Compound	Space group	Case	Functional	Remark	Result	experiment
Cs2BaPbCl6	No. 123	-	HSE06@PBE	-	calculated band gap 3.58 eV	-
ZrTiSiGe	Pmm2	-	r²SCAN	-	density of states within about 0.2 eV of the Fermi level 0.369 states/eV per atom	-
HfZr2O6	No. 139	at 1.5 GPa	HSE06@PBE	-	calculated band gap 5.38 eV	-
ZrSnS3Se	No. 156	-	HSE06	-	calculated band gap 1.15 eV	-
ordered InP0.8As0.2	No. 82	-	PET-OMat-S+D3(BJ) (machine-learned potential)	-	bulk modulus 62 GPa	-
KTlCr2F6	No. 225	-	LDA	-	largest spin moment on one atom 3.165 μB	-
RhAuPb4	No. 97	+2% biaxial strain in the (001) plane	PET-OMat-S (machine-learned potential)	-	volume 25.2 Å³ per atom	-
kesterite MgCu2SnS4	-	-0.75% uniaxial strain along [001]	GLLB-SC	-	mean electron effective mass 0.20 electron masses	-
AsGa3N2Sb2	Cm	-	PBEsol	-	density 6.261 g/cm³; mean distance to the nearest neighbour 2.145 Å; lattice constant a 11.89 Å; lattice constant b 3.164 Å; lattice constant c 8.563 Å; β of the conventional cell 113.8 °	-
Y2TiO5	No. 63	-	PBE	-	lattice constant a 4.072 Å; lattice constant b 11.06 Å; lattice constant c 10.51 Å; density 4.293 g/cm³; mean distance to the nearest neighbour 2.041 Å	-
Ti2SnGeO8	No. 35	-	PBEsol	-	density 5.421 g/cm³; mean distance to the nearest neighbour 1.932 Å; lattice constant a 6.480 Å; lattice constant b 6.501 Å; lattice constant c 6.036 Å; mean distance from the Ti site to its 6 nearest neighbours 1.962 Å	-
LaNiSi	No. 109	-4.5% biaxial strain in the (001) plane, other dimensions held	PBEsol	-	density of states within about 0.2 eV of the Fermi level 0.735 states/eV per atom; energy relative to the unstrained cell 62.24 meV/atom; mean in-plane stress, positive in tension -12.20 GPa	-
Ti8CN3	No. 10	+4.5% uniaxial strain along [010]	GFN1-xTB (tight binding)	doubtful: it relaxed to a cell whose proportions differ from the given one's by over 8%	volume 12.6 Å³ per atom	-
Pb2TiRuO6	No. 25	+1.6% biaxial strain in the (001) plane	AM05	-	net magnetic moment 0.04 μB per atom	-
LaNi2Zn	No. 194	-	PBE	-	largest spin moment on one atom 0.000 μB	-
Ga3Al2As4Sb	No. 160	-	GFN1-xTB (tight binding)	-	shear modulus (Hill average) 23.63 GPa; Young's modulus (Hill average) 62.68 GPa	-
Zn2SnGeO6	R3	+2% biaxial strain in the (0001) plane	PET-OMAD-S (machine-learned potential)	-	volume 10.9 Å³ per atom	-
ordered Hf0.5Ti0.5O2	No. 115	-	mBJ	doubtful	hole mass (harmonic mean over directions) 1.562 m_e	-
rock salt lanthanum monosulfide	No. 225	at 1 GPa	PBEsol	-	density of states within about 0.2 eV of the Fermi level 0.532 states/eV per atom; mean Fermi velocity 7.414 10⁵ m/s; melting point 2638 K	LaS (Fm-3m) at ambient pressure: melting point = 2300 °C
Ba2RuTaO6	No. 123	-	r²SCAN	-	net magnetic moment 0.12 μB per atom	-
WMoS4	R3m	-	PBE+D3(BJ)	-	lattice constant a 3.155 Å; lattice constant c 36.07 Å; density 6.539 g/cm³; mean distance to the nearest neighbour 2.403 Å	-
V6GaGe	No. 200	-	PBE	-	net magnetic moment 0.21 μB per atom	-
RuNi	No. 166	-	WC	doubtful: it includes the strain energy of another functional's geometry	energy relative to the P3m1 structure 10.72 meV/atom	-
Sn2Sb2Se5	No. 8	-	r²SCAN	-	lattice constant a 13.22 Å; lattice constant b 5.865 Å; lattice constant c 9.381 Å; density 5.607 g/cm³; mean distance to the nearest neighbour 2.735 Å; β of the conventional cell 134.5 °	-
yttrium orthoaluminate	No. 140	-	AM05	-	calculated smallest direct gap 3.667 eV	-
NaYBi6	No. 123	+1.5% uniaxial strain along [001]	PBEsol	-	lattice constant a 4.788 Å; lattice constant c 10.14 Å; density 9.761 g/cm³; mean distance to the nearest neighbour 3.385 Å; shortest distance from Na to its first shell of neighbours 3.385 Å; longest distance from Na to its first shell of neighbours 3.499 Å	-
TaNbO5	No. 6	-2% uniaxial strain along [001]	LDA	-	lattice constant a 3.807 Å; lattice constant c 6.579 Å; density 6.336 g/cm³; longest distance from O to its first shell of neighbours 2.207 Å; mean transverse strain 0.843 %	-
γ-TiCu	No. 129	-	LDA (VWN)	-	density of states within about 0.2 eV of the Fermi level 0.621 states/eV per atom; mean Fermi velocity 3.669 10⁵ m/s	-
Mg2MnVO6	No. 123	-	PBEsol	-	density of states within about 0.2 eV of the Fermi level 0.201 states/eV per atom; spin polarisation near the Fermi level -34.48 %; largest spin moment on one atom 2.678 μB	-
OsRu3As8	No. 12	-	PBEsol	doubtful	hole mass (harmonic mean over directions) 0.305 m_e	-
PbRu3O8	No. 12	-2% uniaxial strain along [001]	PBE	-	density of states within about 0.4 eV of the Fermi level 0.620 states/eV per atom; energy relative to the unstrained cell 1.335 meV/atom; uniaxial stress, positive in tension -1.847 GPa	-
Al2GeO4F2	Pnma	-	r²SCAN	-	density 4.164 g/cm³; mean distance to the nearest neighbour 1.781 Å; lattice constant a 8.987 Å; lattice constant b 8.529 Å; lattice constant c 4.757 Å; mean distance from the Al site to its 6 nearest neighbours 1.865 Å	a = 8.985, b = 8.521, c = 4.755 Å (302 K, diffraction, on the paper's own axes)